Computed values

crystal; symmetry; system; method; remark; result; observed
YScAl2O6; P21/c; at 7.5 GPa; r2SCAN; -; hole mass (harmonic mean over directions) 1.181 m_e; -
Mn3Co3Pt2; P4mm; -; PBE; "not the ground state; doubtful"; density of states within about 0.2 eV of the Fermi level 0.874 states/eV per atom; -
BaSn2; P-3m1; -; PBEsol; -; "lattice constant a 4.691 Å; lattice constant c 5.449 Å; density 5.994 g/cm³; mean distance to the nearest neighbour 3.111 Å"; a = 4.655 Å (EuGe2-type hexagonal (hP3), powder X-ray diffraction)
Ca2AuAs; Fm-3m; -; PBE; without LO-TO splitting; highest zone-center phonon frequency 190 cm-1; -
GaAl4P5; Imm2; -; WC; -; calculated smallest direct gap 1.496 eV; -
MnCoSb2As2; Pm; -; PET-OMat-S (machine-learned potential); -; volume 18 Å³/atom; -
O3-NaCrO2; R-3m; -; PBE+U; not the ground state; net magnetic moment 0.8 μB/atom; -
GaNbO4; C2/m; (010) biaxial strain, ε = -0.75%; PET-OMat-S (machine-learned potential); -; "energy relative to the unstrained cell 1.224 meV/atom; mean in-plane stress, positive in tension -2.023 GPa"; -
CoNiF4; Cmmm; (001) biaxial strain, ε = +2.4%; PBE; -; "lattice constant a 6.848 Å; lattice constant b 6.853 Å; lattice constant c 3.086 Å; density 4.440 g/cm³; mean distance to the nearest neighbour 2.051 Å; shortest distance from Ni to its first shell of neighbours 2.044 Å"; -
TiSi2N4; R3m; -; PET-MAD-S 1.6 (machine-learned potential); -; volume 9 Å³/atom; -
Gd3Ag4Ge; I4/mcm; -; PBE+U; -; "lattice constant a 8.039 Å; lattice constant c 11.79 Å"; -
MoCo2Si6; P-3m1; at 5 GPa; RPBE+SOC; -; density of states within about 0.2 eV of the Fermi level 0.352 states/eV per atom; -